DFT results

Fe6AlGe [#187], spins alternating (0001) planes / PBEsol+SOC / calculated energy gap: 0.00 eV
Zn4InAlO7 [#194], -0.8% uniaxial strain along [1-100] / r2SCAN / mean atomic volume: 11.5 Å³ per atom
Y5AgSe8 [I-4], +3.38% shear strain between [001] and [100] / LDA / median energy of optical excitations: 3.893 eV
CsZnP [P-6m2], -0.8% uniaxial strain along [1-100] / HSE06 / mean atomic volume: 28.5 Å³ per atom
CsMnSb [P4/nmm] / LDA / largest on-site spin moment: 3.563 μ_B; vs measured: ordered moment = 4.31 μB (powder, for Mn, 10 K, neutron diffraction)
CaPbF6 [#148] / DSH / calculated energy gap: 7.06 eV
MoAg2 [#71] / r2SCAN (remark: doubtful) / largest on-site spin moment: 1.020 μ_B
Zr2PdLi3Al2 [#156] / HSE06 (remark: doubtful: this method may have relaxed the cell to another structure than the given one) / density of states within about 0.2 eV of the Fermi energy: 0.294 states/eV per atom